MnCl2·2H2O (C2/m): calculated and measured properties

Curie-Weiss temperature: calculated: r2SCAN+U+rVV10 -14 K | expt.: -7.5 K (monoclinic)
Volume: calculated: r2SCAN+U+rVV10 12.64 Å³/atom; AM05 13.21 Å³/atom; DFT (PBE) 14.21 Å³/atom; r2SCAN+rVV10 12.5 Å³/atom | expt.: 13.22 Å³/atom (diffraction)
Density: calculated: r2SCAN+U+rVV10 2.36 g/cm³; r2SCAN+rVV10 2.39 g/cm³; DFT (PBE) 2.102 g/cm³ | expt.: 2.272 g/cm³ (pycnometry); 2.259 g/cm³ (298 K, X-ray diffraction)
Formation energy: calculated: r2SCAN+rVV10 -1.287 eV/atom; r2SCAN+U+rVV10 -1.289 eV/atom; DFT (PBE) -1.048 eV/atom | expt.: -261 kcal/mol for MnCl2(H2O)2, or -1.258 eV/atom (formation enthalpy, 298 K); -1092 kJ/mol for MnCl2(H2O)2, or -1.2575 eV/atom (formation enthalpy, monoclinic)